Simulation summary

Q: What does MS2 give for La<sub>2</sub>RuTiO<sub>6</sub> (No. 148) (remark: doubtful: it includes the strain energy of another functional's geometry)?
A: The formation enthalpy is -3.02 eV atom⁻¹.

Q: What does PBEsol give for HfCoNiSi2 (I-4m2) (-0.8% biaxial strain in the (001) plane)?
A: The N(E) within ~0.2 eV of E<sub>F</sub> is 0.726 states/eV per atom, the elastic strain energy is 1.308 meV/atom and the average in-plane normal stress (+ tensile, − compressive) is -2.259 GPa.

Q: What does r²SCAN give for Ta<sub>4</sub>Co<sub>6</sub>RhCu (No. 8) (pressurized to 4.5 GPa)?
A: The computed band gap E<sub>g</sub> is 0.00 eV.

Task: estimate the PBEsol result for HfVCSi (No. 160).
Answer: atomic volume 13.3 Å^3/atom

Q: What does PET-MAD-S 1.6 (machine-learned potential) give for HfTaSi<sub>2</sub> (No. 65)?
A: The formation enthalpy is -0.31 eV atom⁻¹.

Q: What does GW (G₀W₀@PBE) give for Ba2HfZrO6 (Fm-3m)?
A: The computed minimum direct band gap is 4.800 eV.

Q: What does PET-OMat-S+D3(BJ) (machine-learned potential) give for ZrHf<sub>2</sub>S<sub>4</sub>Se<sub>2</sub> (No. 156)?
A: The elastic stiffness constant C<sub>44</sub> is 14.80 GPa and the Poisson's ratio (Voigt–Reuss–Hill average) is 0.221.

Task: estimate the LDA result for SnWO5 (I4mm) (remark: doubtful).
Answer: direction-averaged hole mass m<sub>h</sub> (harmonic mean) 1.520 m_e

Q: What does LDA give for Pb<sub>3</sub>HfZr<sub>2</sub>O<sub>9</sub> (No. 65) (remark: doubtful)?
A: The electron effective mass is 0.27 m_e.

Task: estimate the revTPSS result for Ru3Ir (Pmm2) (+1.5% biaxial strain in the (001) plane).
Answer: N(E) within ~0.2 eV of E<sub>F</sub> 0.884 states/eV per atom

Task: estimate the PBEsol0 result for zinc-blende ZnS ((001) in-plane biaxial strain of +2.4%).
Answer: computed band gap E<sub>g</sub> 3.55 eV
In the lab, unstrained ZnS (β, F-43m) shows a band gap of 3.6 eV (0 K).

Q: What does PET-OMAD-S+D3(BJ) (machine-learned potential) give for In<sub>2</sub>SeS (No. 187) (remark: without LO-TO splitting)?
A: The highest optical phonon frequency at Γ is 283 1/cm.

Q: What does WC give for Mn<sub>3</sub>AlC (No. 221) (non-spin-polarized) (remark: doubtful: it includes the strain energy of another functional's geometry)?
A: The E − E<sub>FM</sub> (FM-initialized reference) is 151.5 meV per Mn atom.

Q: What does PBEsol give for NiMn (No. 123) (+1.5% uniaxial deformation along [001], cell otherwise fixed)?
A: The largest local magnetic moment (spin contribution) is 2.724 μ_B, the elastic strain energy is 1.854 meV/atom and the σ<sub>uniaxial</sub> (tensile > 0) is 4.329 GPa.

Q: What does rev-vdW-DF2 give for WReS<sub>4</sub> (No. 187) (pressurized to 1.5 GPa)?
A: The atomic volume is 17.2 Å^3/atom.

Task: estimate the SCAN result for BaYAgCuO5 (P4mm) (+1% biaxial strain in the (001) plane, other dimensions held) (remark: doubtful).
Answer: N(E) within ~0.2 eV of E<sub>F</sub> 0.286 states/eV per atom

Q: What does PBE give for NiCoIn (No. 194) (pressurized to 8 GPa)?
A: The ΔV/V<sub>0</sub> is -5.179 %.

Task: estimate the r²SCAN+SOC result for YGa<sub>2</sub>AlN<sub>4</sub> (No. 160) (remark: doubtful: it includes the strain energy of another functional's geometry).
Answer: formation enthalpy -0.77 eV atom⁻¹

Q: What does rev-vdW-DF2 give for γ-GeTe?
A: The formation enthalpy is -0.09 eV atom⁻¹.
Experimentally, GeTe (R3m) has a formation enthalpy of -7.8 kcal/mol (298 K).

Task: estimate the PW91 result for NbGe2 (I4/mmm) (at 3 GPa).
Answer: N(E) within ~0.2 eV of E<sub>F</sub> 0.318 states/eV per atom and avg. Fermi velocity v<sub>F</sub> 6.787 10⁵ m/s

Task: estimate the PBEsol result for CaCdCo<sub>4</sub>O<sub>8</sub> (No. 216).
Answer: electron effective mass 0.84 m_e

Q: What does PBEsol give for Zn4S3Te (P3m1)?
A: The min. optical phonon freq. at Γ (imag. as negative) is 33.96 1/cm.

Task: estimate the PBEsol result for Li2TaNbS6 (R-3) (-1% uniaxial strain along [0001]).
Answer: N(E) within ~0.2 eV of E<sub>F</sub> 0.059 states/eV per atom, elastic strain energy 0.612 meV/atom and σ<sub>uniaxial</sub> (tensile > 0) -0.952 GPa

Q: What does HSE06@PBE give for GeSiO4 (Cmmm) (-2% uniaxial strain along [100])?
A: The computed band gap E<sub>g</sub> is 4.73 eV.

Task: estimate the LDA (VWN) result for FeNiB (No. 69) (+3% uniaxial deformation along [001], cell otherwise fixed).
Answer: magnetic moment 0.50 μ_B/atom

Q: What does PBE give for Ni<sub>3</sub>AgCu<sub>2</sub>Bi<sub>2</sub> (No. 25) (-1.6% [010] uniaxial strain)?
A: The lattice parameter a is 4.247 Å, the b is 5.861 Å, the lattice parameter c is 5.226 Å, the mass per unit volume is 10.58 g/cm3, the mean NN distance is 2.624 Å and the shortest Cu–X distance (X in the first shell) is 2.515 Å.

Q: What does PBEsol give for Ta3Sn (Pm-3m)?
A: The atomic volume is 18.2 Å^3/atom.
When Ta3Sn (Pm-3n) is measured, the volume is 18.36 Å³/atom (diffraction).

Task: estimate the r²SCAN+D3(BJ) result for Se<sub>5</sub>S (No. 1) (+1% [001] uniaxial strain).
Answer: elastic strain energy 0.185 meV/atom and σ<sub>uniaxial</sub> (tensile > 0) 0.247 GPa

Q: What does PBEsol give for Ta<sub>2</sub>TiVC<sub>4</sub> (No. 12) (+2.4% uniaxial deformation along [010], cell otherwise fixed)?
A: The mean NN distance is 2.156 Å, the shortest Ta–X distance (X in the first shell) is 2.187 Å and the longest Ta–neighbour distance in the first coordination sphere is 2.220 Å.

Q: What does RPBE give for FeVO<sub>4</sub> (No. 63) (remark: not the ground state; doubtful: the gap is so narrow that the bands may be crossed or inverted)?
A: The computed band gap E<sub>g</sub> is 0.04 eV.
In experiments on FeVO4 (phase I, P-1), the band gap is 2.1 eV.

Q: What does r²SCAN give for hexagonal Laves phase ScRu<sub>2</sub> ((10-10) in-plane biaxial strain of +2.25%)?
A: The N(E) within ~0.4 eV of E<sub>F</sub> is 0.934 states/eV per atom, the elastic strain energy is 10.71 meV/atom and the average in-plane normal stress (+ tensile, − compressive) is 4.887 GPa.

Task: estimate the GW (G₀W₀@PBE) result for beta-PbF<sub>2</sub> ((111) in-plane biaxial strain of -1.5%).
Answer: computed minimum direct band gap 6.556 eV
In the lab, unstrained PbF2 (CaF2 type, Fm-3m) shows a band gap of 5.0 eV (approximate).